Calculated properties

Ag2CdTiTe4 (I-42m, tetragonal); PET-OMat-S (machine-learned potential); energy of formation: -0.34 eV/atom
Pb3CdSSe3 (Cm, monoclinic); HSE; mean distance from the Cd site to its 6 nearest neighbours: 2.879 Å
VRu3 (Pm-3m); GGA-PBEsol; bulk modulus: 306 GPa
Ba3Se2Te (P-3m1, trigonal); r²SCAN; mean electron mass: 0.41 m_e
FeTaTe3 (P21/m); r2SCAN+D3(BJ); energy of formation: -0.29 eV/atom
YSi2NbO8 (I-4m2, tetragonal); HSE; theoretical smallest direct gap: 4.347 eV
LaFe2Si (R-3m, rhombohedral); MACE-MPA-0 (machine-learned potential); shear modulus (Hill average): 36.41 GPa; Young's modulus (Hill average): 95.42 GPa; elastic constant C11: 219.4 GPa; elastic constant C12: 94.42 GPa; elastic constant C13: 30.22 GPa; elastic constant C33: 96.62 GPa
YWO4 (Cmmm, orthorhombic), -3% biaxial strain in the (001) plane; HSE (remark: without LO-TO splitting); top optical phonon: 876 cm-1
fcc aluminum; r²SCAN; lattice constant a: 3.994 Å; density: 2.813 g/cm³; mean distance to the nearest neighbour: 2.824 Å; shortest distance from Al to another atom: 2.824 Å; vs experiment: a = 4.032 Å, density = 2.7 g/cm³ (cubic, 293 K)
SrCaMnSeO6 (I-4); vdW-DF2 (remark: not the ground state); energy of formation: -2.18 eV/atom
Heusler TaRu2Al (Fm-3m, cubic); r²SCAN; density: 11.73 g/cm³; mean distance to the nearest neighbour: 2.662 Å; lattice constant a: 6.146 Å; mean distance from the Ru site to its 8 nearest neighbours: 2.662 Å; vs experiment: a = 6.13 Å (powder X-ray diffraction)
K2Ca2BiAs (P4mm, tetragonal); GGA-PBEsol; bulk modulus: 20 GPa